Calculated properties

compound	space group	system	observed	functional	remark	result
La4Y2O9	R3	-1% (0001) biaxial strain	-	MACE-MPA-0 (machine-learned potential)	-	softest optical mode frequency at q = 0 (negative if unstable) 82.18 1/cm
MoSeTe	P-6m2	-	-	optB88-vdW	-	softest optical mode frequency at q = 0 (negative if unstable) 20.85 1/cm
SiSn	Imm2	-	-	DFT-PBE	-	softest optical mode frequency at q = 0 (negative if unstable) 66.33 1/cm
TiMoN2	P63/mmc	at 12 GPa	-	SevenNet-l3i5 (machine-learned potential)	-	softest optical mode frequency at q = 0 (negative if unstable) 54.84 1/cm
SnPbO3	Amm2	-	-	MACE-MPA-0 (machine-learned potential)	-	softest optical mode frequency at q = 0 (negative if unstable) -59.26 1/cm
tetragonal BaTiO3	P4mm	-1% uniaxial strain along [001]	unstrained BaTiO3 (P4mm): refractive index 2.4 (average index); unstrained BaTiO3 (tetragonal perovskite, P4mm): electronic permittivity 5.3 (single crystal, ellipsometry); unstrained BaTiO3 (tetragonal, P4mm): size of the birefringence 0.055 (single crystal, 298 K, negative, n_c - n_a = -0.055)	DFT-PBE	-	softest optical mode frequency at q = 0 (negative if unstable) -149.7 1/cm; average electronic part of the relative permittivity 5.899; directionally averaged long-wavelength refractive index 2.429; refractive index difference ne − no -0.211
LiICl2	R-3m	-	-	DFT-PBE	-	softest optical mode frequency at q = 0 (negative if unstable) -143.9 1/cm
zinc-blende BN	-	+3% (111) biaxial strain	unstrained BN (F-43m): electronic permittivity 4.5; unstrained BN (hexagonal layered (hBN), P63/mmc): size of the birefringence 0.9 (single crystal, at 250 nm, optically negative, imaging spectroscopic ellipsometry); unstrained BN (zincblende, F-43m): refractive index 2.117 (visible range)	DFT-PBE	-	softest optical mode frequency at q = 0 (negative if unstable) 927.1 1/cm; average electronic part of the relative permittivity 4.688; directionally averaged long-wavelength refractive index 2.165; refractive index difference ne − no -0.051
CoCu	P-3m1	-	-	EAM (force field)	-	softest optical mode frequency at q = 0 (negative if unstable) 79.73 1/cm
Cu7Ga	P2/m	-	-	PET-OMAD-S (machine-learned potential)	-	softest optical mode frequency at q = 0 (negative if unstable) 71.85 1/cm
Al4Se3S	P3m1	-	-	PBE+D3(BJ)	-	softest optical mode frequency at q = 0 (negative if unstable) 22.19 1/cm; average electronic part of the relative permittivity 6.612
Al2PSb	R3m	+0.5% (0001) biaxial strain	-	DFT-PBE	-	softest optical mode frequency at q = 0 (negative if unstable) 75.14 1/cm
ScAg2	I4/mmm	-	-	PET-OMat-S (machine-learned potential)	-	softest optical mode frequency at q = 0 (negative if unstable) 118.5 1/cm
MnGeO4	Cmmm	-	-	DFT-PBE	not the ground state	softest optical mode frequency at q = 0 (negative if unstable) 107.4 1/cm
cubic ZrO2	Fm-3m	-	electronic permittivity 4.8 (cubic), refractive index 2.1503 (cubic, at 643.847 nm, 298 K, yttria-stabilised cubic zirconia); ZrO2 (baddeleyite, P21/c): size of the birefringence 0.07 (greatest minus least index)	DFT (LDA)	-	softest optical mode frequency at q = 0 (negative if unstable) 266.5 1/cm; average electronic part of the relative permittivity 5.816; directionally averaged long-wavelength refractive index 2.412; refractive index difference ne − no 0.000
antifluorite K2Se	Fm-3m	-	-	vdW-DF-cx	-	softest optical mode frequency at q = 0 (negative if unstable) 119.2 1/cm
Sc2InN3	P4/mmm	ε_[001] = +4.5%, uniaxial	-	MACE-MPA-0 (machine-learned potential)	-	softest optical mode frequency at q = 0 (negative if unstable) 83.40 1/cm
rock-salt ScBi	-	+1% strain along [111], no Poisson relaxation	-	DFT-PBE	-	softest optical mode frequency at q = 0 (negative if unstable) 175.7 1/cm
YbMg2Sb2	P-3m1	+1.5% (0001) biaxial strain	-	PET-OMat-S (machine-learned potential)	doubtful: it relaxed to a cell whose proportions differ from the given one's by over 8%	softest optical mode frequency at q = 0 (negative if unstable) 83.05 1/cm
CdAs2	I4_122	-	-	PW91	-	softest optical mode frequency at q = 0 (negative if unstable) 47.10 1/cm
hexagonal BaZrSe3	P6_3/mmc	under an applied pressure of 3 GPa	-	MACE-MPA-0 (machine-learned potential)	-	softest optical mode frequency at q = 0 (negative if unstable) -36.57 1/cm
Rh4CoAl3	P3m1	-	-	PET-OMat-S (machine-learned potential)	-	softest optical mode frequency at q = 0 (negative if unstable) 54.21 1/cm
Ga2AlNP2	Imm2	-	-	PET-OMat-S (machine-learned potential)	-	softest optical mode frequency at q = 0 (negative if unstable) 94.22 1/cm
Al4P3Sb	Amm2	-	-	PET-OMAD-S (machine-learned potential)	-	softest optical mode frequency at q = 0 (negative if unstable) 57.74 1/cm